Crystal  Space group  System  Theory  Remark  Largest on-site spin moment [Bohr magnetons]  observed
Mn3Sn2S2  No. 166  -  DFT-r2SCAN  doubtful: the moment doesn't fit the electron count, so bands are partly filled on this k-mesh  2.408  -
MnBi2Te4  No. 2  -  mBEEF  not the ground state  4.327  MnBi2Te4 (R-3m): ordered moment 4.04 μB (for Mn, 10 K, neutron powder diffraction)
Mg2SiO4  No. 36  Cr_Si, 1 in 6  DFT-r2SCAN  doubtful: two programs disagree under PBEsol  1.781  -
Rb2VSe5  No. 5  -  GAM  not the ground state  1.217  -